First-principles data

Task: estimate the r2SCAN+rVV10 result for a neutral Mo interstitial in TaMoSe3Te (P3m1) (24-atom cell, from the pure elements) (remark: doubtful: it includes the strain energy of another functional's geometry).
Answer: formation enthalpy 1.26 eV

Q: What does r2SCAN+D3(BJ) give for the point defect Mo$_\text{W}$ (next to 3 S and 3 Se) in W$_2$SSe$_3$ (P3m1) (1 in 8)?
A: The a is 3.264 Å, the c-axis lattice parameter is 12.90 Å, the average distance from the dopant site to its 6 nearest neighbors is 2.476 Å and the relative change in mean atomic volume is 0.071 %.

Task: estimate the DFT-PBEsol result for the point defect Pd$_\text{Li}$ in lithium hydride (Fm$\bar{3}$m) (1 in 27) (remark: doubtful).
Answer: average distance from the dopant site to its 6 nearest neighbors 1.933 Å

Task: estimate the AM05 result for the point defect C$_\text{B}$ (site 1 of 2) in YSc$_3$B$_8$ (P6/mmm) (1 in 16).
Answer: average DOS within approximately ±0.4 eV of the Fermi level 0.300 states/eV per atom

Task: estimate the DFT-PBE result for SnGeSSe (R3m).
Answer: theoretical largest eigenvalue gap in the neighborhood of the Fermi level 0.331 eV and theoretical gap between the highest occupied and lowest unoccupied levels 0.331 eV

Task: estimate the MACE-MPA-0 (machine-learned potential) result for Mn$_3$Ni$_3$AsP$_2$ (P$\bar{6}$).
Answer: C44 76.73 GPa and polycrystalline Poisson's ratio ν (Hill average) 0.248

Q: What does DFT-PBEsol give for Sn$_4$GeCSi$_{10}$ (Cm)?
A: The average DOS within approximately ±0.4 eV of the Fermi level is 0.212 states/eV per atom and the E$_{mix}$ (ref. Sn$_2$GeSi$_5$ and Sn$_2$CSi$_5$, both Cm) is 30.82 meV per atom.

Q: What does DFT-HSE06 give for the point defect Se$_\text{W}^{0}$ in WMoSe$_4$ (P$\bar{6}$m2) (24-atom cell)?
A: The theoretical largest eigenvalue gap in the neighborhood of the Fermi level is 0.411 eV and the theoretical gap between the highest occupied and lowest unoccupied levels is 0.000 eV.
Measurements on Mo0.5W0.5Se2 (monolayer, P63/mmc) find an optical gap of 1.57 eV (monolayer, 300 K, photoluminescence).

Q: What does DFT-PBE give for Ge$_3$Si$_7$ (Cm)?
A: The a is 6.796 Å, the b-axis length is 3.924 Å and the c-axis lattice parameter is 16.17 Å.

Task: estimate the DFT-r2SCAN result for a two-dimensional crystal of tungsten disulfide (P6$_3$/mmc) (3 layers).
Answer: theoretical minimum vertical band gap 1.988 eV
Experiment gives bulk WS2 (P63/mmc) a smallest direct gap of 1.97 eV (spectroscopic ellipsometry).

Q: What does DFT-PBE give for the (10$\bar{1}$0) surface of α-gallium nitride (8.4 Å film)?
A: The electron affinity (EA) is 4.16 eV.
Experimentally, it has an electron affinity of 4.06 eV ((10-10) face, scanning tunnelling spectroscopy in vacuum).

Task: estimate the MACE-MPA-0 (machine-learned potential) result for the (001) surface of CoB (Pnma) (5.8 Å film).
Answer: E$_{surf}$ 2.54 J m⁻²

Q: What does DFT-r2SCAN give for Ga4Al2P5N (C2)?
A: The average ε$_∞$ is 8.711 and the long-wavelength index of refraction (isotropic average) is 2.951.

Task: estimate the PBE+D3(BJ) result for the (10$\bar{1}$0) surface of wurtzite gallium phosphide (P6$_3$mc) (13.5 Å film).
Answer: ionization potential 5.26 eV
Experimentally, GaP (F-43m) has an ionisation energy of 6.01 eV.

Q: What does DFT-PBEsol give for the point defect v$_\text{F}^{0}$ in cesium hexafluoroplatinate(IV) (Fm$\bar{3}$m) (36-atom cell)?
A: The theoretical largest eigenvalue gap in the neighborhood of the Fermi level is 1.180 eV and the theoretical gap between the highest occupied and lowest unoccupied levels is 0.979 eV.

Q: What does DFT-PBE give for the (11$\bar{2}$0) surface of Au$_2$In$_3$Sn (R3m) (7.0 Å film)?
A: The average DOS within approximately ±0.2 eV of the Fermi level is 0.477 states/eV per atom.

Task: estimate the optB88-vdW result for the point defect Br$_\text{Se}$ in Ga$_2$SeS (P$\bar{6}$m2) (1 in 8) (remark: doubtful: the moment doesn't fit the electron count, so bands are partly filled on this k-mesh).
Answer: total spin magnetic moment of the cell 0.556 Bohr magnetons and maximum local spin moment 0.096 Bohr magnetons

Q: What does DFT-r2SCAN give for the (110) surface of Ru2Pt2NiAl5 (P4mm) (8.7 Å film)?
A: The average DOS within approximately ±0.2 eV of the Fermi level is 0.411 states/eV per atom.

Task: estimate the DFT-PBE result for a (111) slab of indium (about 8 Å thick, with Au for the outermost In).
Answer: nearest-neighbor distance averaged over all atoms 2.997 Å, vertical height h between the lowest and highest atoms 5.737 Å and distance from a substituent to the closest unsubstituted atom of the slab 2.689 Å

Q: What does DFT-PBE give for germanium-III?
A: The V/N is 21.6 A^3/atom.
Experiment gives it a volume of 20.45 Å³/atom (diffraction).

Task: estimate the EAM (force field) result for L12 TaCo$_3$.
Answer: V/N 12.3 A^3/atom
Experimentally, TaCo3 (Pm-3m) has a volume of 12.36 Å³/atom (diffraction).

Task: estimate the DFT-PBEsol result for the point defect N$_\text{O}$ in InCu$_3$O$_2$ (R$\bar{3}$m) (1 in 8) (remark: doubtful).
Answer: average DOS within approximately ±0.4 eV of the Fermi level 0.158 states/eV per atom

Task: estimate the DFT-PBEsol result for Fe$_2$CoPd (P4/mmm).
Answer: average DOS within approximately ±0.2 eV of the Fermi level 0.755 states/eV per atom, ⟨v$_F$⟩ 3.303 10⁵ m/s, spin polarisation of the electronic states near the Fermi level -60.97 % and maximum local spin moment 2.795 Bohr magnetons

Task: estimate the DFT-PBEsol result for a neutral Pt-on-Te antisite in PtTe (R-3m) (28-atom cell, Te-rich) (remark: doubtful).
Answer: formation enthalpy 2.96 eV

Task: estimate the DFT-PBEsol result for the (100) surface of orthorhombic osmium diboride (Pmmn) (5.7 Å film).
Answer: vacuum work function 5.24 eV

Q: What does HSE06@PBE give for the (110) surface of LaSO (Cmce) (5.4 Å film)?
A: The theoretical minimum vertical band gap is 3.273 eV.

Task: estimate the DFT-PBEsol result for a two-dimensional crystal of molybdenum disulphide.
Answer: ionization potential 5.97 eV

Task: estimate the rev-vdW-DF2 result for WZrSb$_2$Cl$_2$ (P$\bar{6}$m2).
Answer: average DOS within approximately ±0.4 eV of the Fermi level 0.445 states/eV per atom

Task: estimate the DFT (LDA) result for the point defect Al$_\text{Ge}$ in GeSi$_4$ (Cm) (1 in 6) (remark: doubtful: the k-points may have missed a band edge, or a crossing of bands).
Answer: theoretical largest eigenvalue gap in the neighborhood of the Fermi level 0.357 eV and theoretical gap between the highest occupied and lowest unoccupied levels 0.000 eV
When Si0.8Ge0.2 (alloy, amorphous) is measured, the optical gap is 1.62 eV (film, hydrogenated (a-Si1-xGex:H), glow discharge).

Task: estimate the DFT (LDA) result for the (010) surface of KYC$_4$ (C2/m) (7.7 Å film).
Answer: ionization potential 5.97 eV

Q: What does LAK give for the (10$\bar{1}$0) surface of wurtzite aluminum arsenide (P6$_3$mc) (13.9 Å film)?
A: The electron affinity (EA) is 3.58 eV.
As measured, AlAs (F-43m) has an electron affinity of 3.5 eV (approximate value).

Task: estimate the DFT-PBEsol result for cubic BiAlO$_3$.
Answer: V/N 10.6 A^3/atom